{"compound": "Zr2TiGeO8", "space_group": "Cm", "method": "rigid-ion Morse (force field)", "V/N [Å³/atom]": 13.4}
{"compound": "ordered Ge0.5Si0.5C", "space_group": "P6_3mc", "method": "PBEsol", "V/N [Å³/atom]": 11.1}
{"compound": "ordered PtGe0.5Si0.5", "space_group": "Pmc2_1", "method": "PBE", "V/N [Å³/atom]": 16.2}
{"compound": "ordered InTe0.5Se0.5", "space_group": "R3m", "method": "PBE+D3(BJ)", "V/N [Å³/atom]": 32.0}
{"compound": "Ba2TiNbO6", "space_group": "P4/mmm", "method": "AM05", "V/N [Å³/atom]": 13.2}
{"compound": "SnSi2O6", "space_group": "C2", "method": "MACE-MPA-0 (machine-learned potential)", "V/N [Å³/atom]": 14.9}
{"compound": "AgCuAu", "space_group": "I4mm", "method": "PBEsol", "V/N [Å³/atom]": 15.0}
{"compound": "Sc4CdPb", "space_group": "P-6m2", "system": "+2% strain applied along the [1-100] axis", "method": "PBEsol", "V/N [Å³/atom]": 22.6}
{"compound": "In2BN3", "space_group": "P6_3mc", "method": "r2SCAN", "V/N [Å³/atom]": 12.4}
{"compound": "ordered NbAs0.5P0.5", "space_group": "Cc", "system": "ε_biax = +0.8% in the (001) plane", "method": "r2SCAN", "V/N [Å³/atom]": 16.9}
{"compound": "InBAl2N4", "space_group": "Pm", "method": "PET-OMat-S (machine-learned potential)", "V/N [Å³/atom]": 10.6}
{"compound": "Hf4ZnSn", "space_group": "C2/m", "method": "PET-OMat-S (machine-learned potential)", "V/N [Å³/atom]": 21.0}
{"compound": "FeInO3", "space_group": "R32", "system": "at a pressure of 4 GPa", "observed": "FeInO3 (P63/mmc) at ambient pressure: volume 11.67 Å³/atom (296 K, diffraction)", "method": "CHGNet 0.3.0 (machine-learned potential)", "V/N [Å³/atom]": 11.6}
{"compound": "ordered In0.8Ga0.2P0.2Sb0.8", "space_group": "Cm", "method": "PBE", "V/N [Å³/atom]": 32.9}
{"compound": "Ag2CuSn", "space_group": "Pm", "system": "+3.6% strain applied along the [010] axis", "method": "PBE", "V/N [Å³/atom]": 18.1}
{"compound": "AgTaO3", "space_group": "Pm-3m", "observed": "AgTaO3 (R3c): volume 12.10 Å³/atom (diffraction)", "method": "AM05", "V/N [Å³/atom]": 12.4}